First-principles data

lead hafnate (space group Ima2) by DFT (PBE) => volume per atom 14.5 Å³/atom [measured: PbHfO3 (Pbam): volume = 13.97 Å³/atom (diffraction)]
yttrium scandium boride (YSc2B6) (space group P6/mmm) by r2SCAN meta-GGA => modulus of rigidity 186.3 GPa, modulus of elasticity 418 GPa
ordered SrSe0.25S0.75 (space group Pm-3m) by HSE06 hybrid DFT => calculated band gap 3.35 eV
germyl chloride (space group Cmc2_1) by HSE06+D3 => calculated band gap 6.02 eV